Formula & Symmetry & Case & Theory & Remark & Result & experiment \\
\hline
Pb$_2$TiSnO$_6$ & P4/mmm, #123 & - & PET-MAD-S 1.6 (machine-learned potential) & - & volume 13 Å³ per atom & - \\
alpha-PbO2-type GeO2 & Pbcn & - & r²SCAN & doubtful: it includes the strain energy of another functional's geometry & energy relative to the P3221 structure -55.50 meV/atom & - \\
HCdOBr & P6$_3$mc, #186 & - & GGA-PBE & - & density 4.972 g/cm³; mean distance to the nearest neighbour 1.791 Å; lattice constant a 3.807 Å; lattice constant c 11.14 Å; mean distance from the Br site to its 6 nearest neighbours 2.896 Å & - \\
HfSeTe & P$\bar{3}$m1, #164 & - & GGA-PBE & doubtful: it includes the strain energy of another functional's geometry & formation energy -1.0 eV per atom & - \\
PbSnO2 & P4/nmm & - & PBE+D3(BJ) & - & volume 19 Å³ per atom & - \\
ZrSiO$_4$ & Pmn2$_1$, #31 & - & GGA-PBEsol & - & hole mass (harmonic mean over directions) 1.817 m_e & - \\
face-centered cubic Pd & - & - & r²SCAN & - & volume 15 Å³ per atom & volume 14.75 Å³/atom (diffraction) \\
Dy$_2$Cr$_3$Fe$_{14}$P$_3$ & R$\bar{3}$m, #166 & - & GGA-PBE & - & formation energy 0.0 eV per atom & - \\
HfMoNbN3 & Imm2 & at 16 GPa & GGA-PBEsol & - & lattice constant a 3.023 Å; lattice constant b 4.316 Å; lattice constant c 9.377 Å; density 11.11 g/cm³; mean distance to the nearest neighbour 2.124 Å; mean distance from the Mo site to its 6 nearest neighbours 2.189 Å & - \\
zinc-blende Si$_{0.5}$Ge$_{0.5}$ & F$\bar{4}$3m, #216 & - & GFN1-xTB (tight binding) & - & shear modulus (Hill average) 39.11 GPa; Young's modulus (Hill average) 100.2 GPa; energy relative to the P3m1 structure -5.61 meV/atom & - \\
γ-Ge$_3$N$_4$ & - & - & GGA-PBE & - & volume 10 Å³ per atom & - \\
defect chalcopyrite CdAl$_2$Te$_4$ & - & - & DFT-LDA & - & volume 30 Å³ per atom & - \\
ordered Ba$_{0.5}$Ca$_{0.5}$SnO$_3$ & P4/mmm, #123 & - & r²SCAN & - & elastic constant C33 312.7 GPa; elastic constant C44 83.11 GPa; Poisson's ratio (Hill average) 0.258; longitudinal speed of sound in a polycrystal 6.809 km/s; transverse speed of sound in a polycrystal 3.890 km/s; elastic Debye temperature 540.3 K & - \\
NiTi2 & Fm-3m & - & SevenNet-l3i5 (machine-learned potential) & - & shear modulus (Hill average) 12.26 GPa; Young's modulus (Hill average) 35.09 GPa; elastic constant C11 125.7 GPa; elastic constant C12 65.44 GPa; elastic constant C44 6.02 GPa; Poisson's ratio (Hill average) 0.432 & - \\
PbV$_2$SnO$_7$ & Ima2, #46 & - & PBE+U & - & volume 13 Å³ per atom & - \\
Zn3CTe & Pmmm & on the lattice of Zn3CSe & DFT-LDA & - & mean distance to the nearest neighbour 2.110 Å; mean distance from the Te site to its 4 nearest neighbours 2.552 Å & - \\